Computed values

Task: estimate the r²SCAN result for IrPd in I41/amd.
Answer: density of states N(E) averaged over approximately E_F ± 0.2 eV 1.063 states/eV per atom, Fermi-surface average of v_F 4.119 10⁵ m/s, modulus of rigidity (Hill average) 123.0 GPa, Young's modulus (Voigt–Reuss–Hill average) 322.2 GPa, elastic tensor component C11 402.8 GPa and elastic tensor component C12 221.4 GPa

Q: What does SOGGA11 give for orthorhombic Sr2Fe3O5 (strontium iron oxide) in Cmmm (ferromagnetic (001) planes stacked antiferromagnetically)?
A: The magnetization M is 0.0 μB per atom.

Task: estimate the DFT-LDA result for orthorhombic intermetallic CuAg5 in Cmmm ((001) plane strained biaxially by -3%) (remark: doubtful: the k-mesh, or the interpolation on it, may be too coarse).
Answer: density of states N(E) averaged over approximately E_F ± 0.2 eV 0.268 states/eV per atom

Q: What does vdW-DF3-opt1 give for 1T-Se2Ti (-1.5% [1-100] uniaxial strain)?
A: The density of states N(E) averaged over approximately E_F ± 0.2 eV is 0.308 states/eV per atom and the Fermi-surface average of v_F is 3.614 10⁵ m/s.

Task: estimate the HSE12 result for SrBa3Ti4O12 in Amm2 (on the lattice of SrPb3Ti4O12).
Answer: calculated direct gap E_g,dir 3.838 eV

Q: What does EAM (force field) give for tetragonal intermetallic TaMo7 in P4/mmm (-0.8% [110] uniaxial strain)?
A: The average volume per atom is 16 Å³/atom.

Q: What does GGA-PBEsol give for cubic MgBe3Se4 (magnesium beryllium selenide) in P-43m ((001) plane strained biaxially by +3%)?
A: The average volume per atom is 20 Å³/atom.

Q: What does AM05 give for cubic intermetallic Pt7Ni in Fm-3m (in the ferromagnetic phase)?
A: The average volume per atom is 14 Å³/atom.

Q: What does r²SCAN+rVV10 give for trigonal F2O6P2Ti in P-3m1?
A: The calculated E_g is 2.8 eV.

Task: estimate the HSE result for monoclinic BaPd2O4 (barium palladium oxide) in P21/m.
Answer: density ρ 6.798 g/cm^3, average distance from each atom to its closest neighbor 1.958 angstrom, lattice parameter along the a axis 5.719 angstrom, lattice constant b 5.915 angstrom, cell length c 6.370 angstrom and conventional-cell β 110.1 °

Task: estimate the r²SCAN result for tetragonal intermetallic AuCu3 in P4/nmm.
Answer: density of states N(E) averaged over approximately E_F ± 0.2 eV 0.295 states/eV per atom

Task: estimate the HSE result for Ca2MnI6 in P-31m.
Answer: highest spin moment of any atom 4.644 μB

Task: estimate the DD-r²SCANH result for trigonal F2O6P2Si in P-3.
Answer: calculated direct gap E_g,dir 11.57 eV

Task: estimate the DD-RSH-CAM result for LiNbO3-type MgO3Ti in R3c ((0001) plane strained biaxially by -1%).
Answer: calculated E_g 6.7 eV
Experimentally, unstrained MgO3Ti (geikielite, R-3) has a band gap of 3.7 eV.

Task: estimate the SG4 result for CaPb2Te3 in C2/c (remark: doubtful: it includes the strain energy of another functional's geometry).
Answer: enthalpy of formation -0.7 eV/atom

Task: estimate the CHGNet 0.3.0 (machine-learned potential) result for cubic NaLaCo4O8 (sodium lanthanum cobalt oxide) in F-43m.
Answer: softest optical mode frequency at q = 0 (negative if unstable) -81.31 1/cm

Task: estimate the SevenNet-l3i5 (machine-learned potential) result for InAl3NSb3 in R3m.
Answer: enthalpy of formation -0.1 eV/atom

Task: estimate the r²SCAN+D3(BJ) result for CdI2-type HfS2 (-1% [0001] uniaxial strain).
Answer: hole effective mass (harmonic mean over directions) 0.763 m_0, E_strain 0.359 meV atom⁻¹ and uniaxial normal stress (compression negative) -0.405 GPa

Task: estimate the r²SCAN result for tetragonal intermetallic Hf2Pt2GaBi in P-4m2 (remark: doubtful).
Answer: m_e* 0.77 m_0

Task: estimate the r²SCAN result for In6N4PAs in P3m1 (-1% biaxial strain in the (0001) plane).
Answer: lattice strain Δd/d_0 of the (0001) planes 0.705 %

Task: estimate the SevenNet-l3i5 (machine-learned potential) result for Sb in Im-3m.
Answer: average volume per atom 27 Å³/atom
As measured, Sb (R-3m) has a volume of 29.96 Å³/atom (4 K, diffraction).

Q: What does rVV10 give for triclinic C12H8Br2AgN4 in P-1?
A: The average volume per atom is 12 Å³/atom.

Q: What does DFT-LDA give for monoclinic intermetallic IrAg2Cu2Al5 in Cm?
A: The density of states N(E) averaged over approximately E_F ± 0.2 eV is 0.285 states/eV per atom.

Q: What does HSE06+BSE give for trigonal H2O3Zn2 in P-3m1?
A: The refractive index at λ = 589 nm from the Bethe–Salpeter equation is 1.974.

Task: estimate the SCAN result for Au2InAlSSe3 in P1 (remark: doubtful: it includes the strain energy of another functional's geometry).
Answer: enthalpy of formation -0.6 eV/atom

Q: What does DFT-LDA give for monoclinic Pb3MoO6 (lead molybdenum oxide) in C2/m (keeping the Ca3MoO6 lattice) (remark: doubtful: the gap is so narrow that the bands may be crossed or inverted)?
A: The calculated E_g is 0.0 eV.

Q: What does r²SCAN give for rhombohedral LaIrH6 (lanthanum iridium hydride) in R-3m (keeping the LaCrH6 lattice)?
A: The elastic tensor component C44 is 33.04 GPa, the polycrystalline Poisson's ratio ν (Hill average) is 0.247, the longitudinal sound speed in the polycrystalline material is 4.149 km s⁻¹, the transverse wave speed c_T in a polycrystalline solid is 2.405 km s⁻¹ and the θ_D from elastic constants is 373.9 K.

Task: estimate the HSE result for Y4AlP5 in I4/m.
Answer: density of states N(E) averaged over approximately E_F ± 0.2 eV 0.027 states/eV per atom

Task: estimate the MACE-MPA-0 (machine-learned potential) result for cubic ZrB12 (zirconium boride) in Fm-3m ((001) plane strained biaxially by +2%).
Answer: E_strain 7.328 meV atom⁻¹ and average in-plane stress (tensile positive) 7.435 GPa

Task: estimate the GGA-PBEsol result for monoclinic CaZn2S3 (calcium zinc sulfide) in C2/m.
Answer: softest optical mode frequency at q = 0 (negative if unstable) -54.01 1/cm, ε_∞ (isotropic average) 8.051 and static refractive index n(0) averaged over directions 2.837

Q: What does HSE give for hexagonal intermetallic LaRhZn in P-62m?
A: The calculated E_g is 0.0 eV.

Task: estimate the PET-OMat-S (machine-learned potential) result for orthorhombic intermetallic MnFe5Co6 in Cmmm.
Answer: average volume per atom 10 Å³/atom